Calculated properties

When the (010) face of GaAl2As2P in Cm, No. 8 (film 10.0 angstroms in thickness) is calculated with MS2, the ionization potential is 5.6 eV.

We ran PBE on the (110) face of B1 silver monochloride (film 15.4 angstroms in thickness) and found that its ionization potential is 5.5 eV. In experiments on AgCl (Fm-3m), the ionisation energy is 7.55 eV (UPS).

We ran PBE on the (100) surface of In3Al2As2Sb3 in Imm2 (4.4 Å film) and found that its ionization potential is 4.8 eV.

When a sheet of SnGeSeTe in Pmc21 (1 layer) is calculated with rev-vdW-DF2 (remark: doubtful), the ionization potential is 4.3 eV.

When the (110) face of zinc-blende aluminium nitride (film 13.9 angstroms in thickness) is calculated with HSE06@PBE, the ionization potential is 6.6 eV. In experiments on AlN (P63mc), the ionisation energy is 9.5 eV (air-exposed epitaxial film, unchanged after sputter and anneal, synchrotron ARUPS).

When the (010) face of Cd3SSeTe in Cm, No. 8 (film 8.8 angstroms in thickness) is calculated with PBE, the ionization potential is 5.7 eV.

We ran PBEsol on the (100) surface of Ga4AlP5 in Imm2 (5.8 Å film) and found that its ionization potential is 5.5 eV.

We ran r2SCAN on the (11-20) face of MgHgTe2 in R3m, No. 160 (film 9.2 angstroms in thickness) and found that its ionization potential is 5.6 eV.

We ran PBE on the (11-20) face of boron monophosphide (BP) in R-3m, No. 166 (film 9.7 angstroms in thickness) and found that its ionization potential is 5.3 eV.

When the (10-10) surface of PbSi5C6 in P31m (9.6 Å film) is calculated with HSE06@PBE, the ionization potential is 6.4 eV.

We ran PBE+D3 on the (110) face of 3C-gallium monophosphide (film 9.6 angstroms in thickness) and found that its ionization potential is 5.3 eV. Experiment gives it an ionisation energy of 5.95 eV ((110) face).

We ran LDA on the (11-20) face of Si5CGe4 in R3m, No. 160 (film 3.8 angstroms in thickness) and found that its ionization potential is 5.2 eV.